First-principles data

formula  symmetry  case  method  result  measured
tetragonal BaSrTi₂O₆  P4/mmm  under uniaxial strain of -1.5% in the [001] direction  rigid-ion Morse (force field)  volume 12 Å³/atom  -
2H-WSSe  -  [0001]–[112̄0] shear strain: +5.4%  PBE+D3(BJ)  calculated band-gap energy 0.8 eV  WSSe (P3m1): optical gap = 1.9 eV (film, 1 layer, 0 K, photoluminescence)